formula & space group & case & observed & functional & remark & result \\
\hline
Ca2YSe3 & P-3m1 & on the lattice of Ca2YS3 & - & MACE-MPA-0 (machine-learned potential) & - & elastic constant C44 72.62 GPa; Poisson's ratio (Hill average) 0.281; longitudinal speed of sound in a polycrystal 5.589 km/s; transverse speed of sound in a polycrystal 3.086 km/s; elastic Debye temperature 362.8 K \\
BaV3O8 & C2/m & +1% biaxial strain in the (001) plane & - & DFT (PBEsol) & doubtful: the average over energy may be far from the value at the Fermi level itself, and can even change the other way & density of states within about 0.4 eV of the Fermi level 0.306 states/eV per atom \\
Fe3Ni5 & R-3m & -0.8% biaxial strain in the (0001) plane & - & DFT (PBEsol) & - & calculated band gap 0.00 eV \\
BaLa$_2$Ir & R$\bar{3}$m, rhombohedral & - & - & DFT (PBEsol) & - & elastic Debye temperature 121.9 K \\
Rb2CaSe2O8 & R-3m & -2.25% biaxial strain in the (0001) plane, other dimensions held & - & GLLB-SC & - & mean electron mass 0.61 m_e \\
HfZr$_2$S$_4$Se$_2$ & P$\bar{3}$m1, trigonal & - & - & MACE-MPA-0+D3(BJ) (machine-learned potential) & - & shear modulus (Hill average) 22.91 GPa; Young's modulus (Hill average) 58.79 GPa; elastic constant C11 138.2 GPa; elastic constant C12 28.58 GPa; elastic constant C13 14.41 GPa; elastic constant C33 56.41 GPa \\
V$_2$Cr$_3$ & I4/mmm, tetragonal & - & - & PET-OMat-S (machine-learned potential) & - & elastic constant C44 41.57 GPa; Poisson's ratio (Hill average) 0.362; longitudinal speed of sound in a polycrystal 6.532 km/s; transverse speed of sound in a polycrystal 3.039 km/s; elastic Debye temperature 442.7 K \\
Ag$_2$SbGaTe$_4$ & C2, monoclinic & - & - & PET-OMat-S (machine-learned potential) & - & bulk modulus 37 GPa \\
C10H10F6ClN2P & C2/m & - & - & rVV10 & - & energy of formation -0.70 eV/atom \\
VSeS & Pm, monoclinic & in the unit cell of TaSeS & - & HSE06+D3(BJ) & - & net moment 0.35 μB/atom \\
Pd$_3$SeS$_5$ & R3, rhombohedral & - & - & v2-sregTM & - & density of states within about 0.2 eV of the Fermi level 0.301 states/eV per atom \\
TiNi6Ge & P4/mmm & - & - & BLYP & - & volume 12.2 Å³/atom \\
PbHg4S3Se2 & C2/m & - & - & PET-OMAD-S (machine-learned potential) & - & volume 22.2 Å³/atom \\
CuGaBr$_4$ & I$\bar{4}$, tetragonal & - & - & r2SCAN-L & doubtful: it relaxed to a cell whose proportions differ from the given one's by over 8% & energy of formation -0.85 eV/atom \\
copper dialuminide (CuAl$_2$) & I4/mmm, tetragonal & - & CuAl2 (I4/mcm): Poisson's ratio 0.34 (4.2 K, ultrasonic pulse-echo) & EAM (force field) & - & elastic constant C44 50.53 GPa; Poisson's ratio (Hill average) 0.337 \\
Fe$_2$Ru$_9$Cu & P4/mmm, tetragonal & - & - & r2SCAN meta-GGA & doubtful & net moment 0.05 μB/atom \\
ScAuAl & P-62m & - & - & optPBE-vdW & - & energy of formation -0.78 eV/atom \\
Pt$_7$Cu & Fm$\bar{3}$m, cubic & (001)-plane biaxial strain: +2% & - & GFN1-xTB (tight binding) & - & energy relative to the unstrained cell 5.099 meV/atom; mean in-plane stress, positive in tension 1.891 GPa \\
Al$_5$SeP$_4$ & R$\bar{3}$m, rhombohedral & - & - & PET-MAD-S 1.6 (machine-learned potential) & - & lowest optical phonon at the zone centre (negative if imaginary) 29.81 cm⁻¹ \\
B20 manganese silicide & - & (110)-plane biaxial strain: -0.5% & unstrained MnSi (cubic B20, P213): ordered moment 0.4 μB (for Mn, 0 K) & r2SCAN meta-GGA & - & density of states within about 0.2 eV of the Fermi level 0.419 states/eV per atom; spin polarisation near the Fermi level 3.26 %; largest spin moment on one atom 2.166 μB \\
Na$_2$BrI & Imma, orthorhombic & - & - & DFT (PBEsol) & - & shear modulus (Hill average) 10.49 GPa; Young's modulus (Hill average) 26.65 GPa; Poisson's ratio (Hill average) 0.270; longitudinal speed of sound in a polycrystal 3.053 km/s; transverse speed of sound in a polycrystal 1.714 km/s \\
SrPbMgH6 & P3m1 & - & - & HSE06 hybrid DFT & - & calculated smallest direct gap 3.032 eV; median energy of the optical transitions 5.384 eV \\
BaTiSe3 & P3m1 & - & - & r2SCAN meta-GGA & - & hole mass (harmonic mean over directions) 0.843 m_e \\
TaSiSe$_2$ & P6$_3$/mmc, hexagonal & - & - & HSE06 hybrid DFT & - & energy of formation -0.33 eV/atom \\